Computed values

* ilmenite-type LiNbO3, 12 GPa: WC V/N 10 Å^3/atom [measured: LiNbO3 (R-3) at ambient pressure: volume 11.26 Å³/atom (diffraction)]
* MnGeS2 [C2/m], biaxially strained by -0.5% in the (001) plane: LDA+U maximum spin magnetic moment on a single atom 4.379 μB
* TaSiC2 [P3m1]: rev-vdW-DF2 DOS within ~0.2 eV of E_F 0.212 states/eV per atom
* W3Nb3PtAg [Pmmm]: PBEsol V/N 16 Å^3/atom
* B1 LiCl, biaxially strained by +0.8% in the (110) plane: PBEsol V/N 16 Å^3/atom [measured: unstrained LiCl (Fm-3m): volume 17.00 Å³/atom (diffraction)]
* Cs2Rb2Cl3Br [P4mm]: B3LYP calculated bandgap 6.1 eV
* VZr2N3 [I4/mmm], keeping the HfZr2N3 lattice: PBE DOS within ~0.2 eV of E_F 0.505 states/eV per atom, DOS spin polarization near E_F 38.68 %, maximum spin magnetic moment on a single atom 1.726 μB, isotropically averaged Drude plasma energy 5.184 eV, ω_p (basal plane) 5.937 eV, intraband plasma energy for polarisation parallel to the c axis 3.185 eV
* CdZnO2 [P3m1], biaxially strained by +1.5% in the (0001) plane: HSE06 calculated direct band gap 1.476 eV